When In2GaTe3 [C2/m, monoclinic] is calculated with DFT-r2SCAN, the unit-cell parameter a is 14.33 Å, the b is 4.358 Å, the unit cell dimension c is 12.23 Å, the theoretical density is 6.569 g/cm^3, the average nearest-neighbor distance is 3.030 Å and the angle β between the conventional lattice vectors a and c is 115.5 degrees.
We ran DFT-r2SCAN on a Mn-for-Cu substitution in CsCu4S3 [P4/mmm, tetragonal] (1 out of 16) and found that its electronic density of states near the Fermi level (within about 0.4 eV) is 0.453 states/eV per atom, its spin polarization near the Fermi level is 13.86 %, its total spin magnetic moment of the cell is 4.101 Bohr magnetons and its largest local magnetic moment (spin contribution) is 4.032 Bohr magnetons.
When a Ni2AuIn(100) slab [I-4m2, tetragonal] (t_film = 7.6 Å) is calculated with DFT-r2SCAN, the surface energy σ is 1.52 J m-2.
When a Ti-for-Ca substitution in CaMgY2Au4 [R-3m, rhombohedral] (1 out of 4) is calculated with N12, the electronic density of states near the Fermi level (within about 0.4 eV) is 0.631 states/eV per atom.
We ran optB88-vdW on a LaNiRuGe2(100) slab [I-4m2, tetragonal] (t_film = 12.2 Å) and found that its electronic density of states near the Fermi level (within about 0.2 eV) is 0.498 states/eV per atom.
When a MnCuGa(11-20) slab [P-6m2, hexagonal] (t_film = 6.1 Å) is calculated with DFT-r2SCAN, the WF is 4.57 eV.
We ran DFT-r2SCAN on wurtzite-stannite MgCu2SiS4 and found that its unit-cell parameter a is 7.527 Å, its b is 6.400 Å and its unit cell dimension c is 6.163 Å. In the lab, it shows a = 7.563, b = 6.448, c = 6.179 Å (293 K, diffraction, on the paper's own axes).
When Pd2Si [P-62m] is calculated with DFT-r2SCAN, the electronic density of states near the Fermi level (within about 0.4 eV) is 0.211 states/eV per atom, the E_Hill is 157.3 GPa, the second-order elastic constant C11 is 261.4 GPa, the second-order elastic constant C12 is 177.9 GPa, the second-order elastic constant C13 is 166.5 GPa and the second-order elastic constant C33 is 210.1 GPa.
We ran DFT-r2SCAN on In substituting for Fe in Ba3CaFe2O9 [P-3m1] (1 in 4) (remark: doubtful: the moment doesn't fit the electron count, so bands are partly filled on this k-mesh) and found that its total spin magnetic moment of the cell is 2.124 Bohr magnetons and its largest local magnetic moment (spin contribution) is 2.428 Bohr magnetons.
We ran OFR2 on Co2Ni2IrAl5 [C2/m, monoclinic] (remark: doubtful: it includes the strain energy of another functional's geometry) and found that its formation enthalpy is -0.68 eV/atom.
We ran optB86b-vdW on a Zn-for-Au substitution in AuInSn [P63mc, hexagonal] (1 out of 8) (remark: doubtful: it includes the strain energy of another functional's geometry) and found that its energy of substitution is 0.54 eV.
We ran DFT-r2SCAN on a PtNi2(001) slab [Cmcm, orthorhombic] (t_film = 9.2 Å) and found that its electronic density of states near the Fermi level (within about 0.2 eV) is 1.109 states/eV per atom, its spin polarization near the Fermi level is -71.12 % and its largest local magnetic moment (spin contribution) is 1.013 Bohr magnetons.
We ran DFT-HSE06 on BaSrCd2 [R3m, rhombohedral] and found that its average volume per atom is 43.5 Å³ per atom.
When Ti3Ru2Sn3 [P-62m, hexagonal] is calculated with DFT-PBEsol (remark: without LO-TO splitting), the highest-frequency Γ mode without LO–TO splitting is 239 1/cm.
We ran PET-OMat-S (machine-learned potential) on HfZrTi6N8 [Fmmm, orthorhombic] and found that its average volume per atom is 10.3 Å³ per atom.
We ran DFT-r2SCAN on the (11-20) surface of HfAuZn4 [P6/mmm] (8.6 Å film) and found that its average nearest-neighbor distance is 2.617 Å, its extent of the slab's atomic coordinates along the surface normal is 6.671 Å and its shortest nearest-neighbor distance is 2.437 Å.